Task: estimate the r2SCAN result for Heusler Cu2TiAl.
Answer: volume 13.4 Å^3/atom
When it is measured, the volume is 13.66 Å³/atom (diffraction).

Q: What does r²SCAN+rVV10 give for ordered MoTe1.5S0.5 (P63/mmc)?
A: The volume is 24.0 Å^3/atom.

Q: What does r2SCAN give for MoPt3 (Pmmn)?
A: The volume is 15.2 Å^3/atom.

Q: What does r2SCAN give for Cd10 Cu4 Ga5 Li1 S20 (I-4)?
A: The volume is 21.9 Å^3/atom.

Q: What does r2SCAN give for Li3 N8 O8 Zr12 (P2/m)?
A: The volume is 11.9 Å^3/atom.

Task: estimate the r²SCAN+rVV10 result for H-LaBO3 (P21/m).
Answer: volume 12.7 Å^3/atom
Measurements on LaBO3 (P21/m) find a volume of 12.86 Å³/atom (diffraction).

Q: What does r²SCAN+rVV10 give for Ba11Ga9C60 (Cm)?
A: The volume is 13.6 Å^3/atom.

Q: What does r²SCAN+rVV10 give for BiMg2O3(OH)3 (Cm)?
A: The volume is 10.0 Å^3/atom.